PBE+D3(BJ) gives 1T-platinum ditelluride a mean atomic volume of 24.1 Å^3/atom. In experiments on PtTe2 (P-3m1), the volume is 24.43 Å³/atom (diffraction).

PBE+D3(BJ) predicts that AuVO2 (R-3m) (FM ordering) has a mean atomic volume of 13.4 Å^3/atom.

Stillinger-Weber (force field) gives CdHgTe2 (P-4m2) a mean atomic volume of 33.8 Å^3/atom.

GGA-PBE predicts that PdNi7Ge4Si4 (Pm) (biaxially strained by +0.75% in the (001) plane) has a mean atomic volume of 13.4 Å^3/atom.

vdW-DF-C09 gives SnSi4C5 (I-4m2) a mean atomic volume of 11.6 Å^3/atom.

SevenNet-0 (machine-learned potential) gives Sr2HfPbO6 (Fm-3m) a mean atomic volume of 14.9 Å^3/atom.

PET-OMat-S (machine-learned potential) predicts that C15 ZrNi2 (under 3 GPa pressure) has a mean atomic volume of 13.7 Å^3/atom. In the lab, ZrNi2 (Fd-3m) at ambient pressure shows a volume of 13.84 Å³/atom (diffraction).

MACE-MPA-0 (machine-learned potential) gives SrPbHfTiO6 (I-4) (biaxially strained by -1% in the (100) plane) a mean atomic volume of 13.1 Å^3/atom.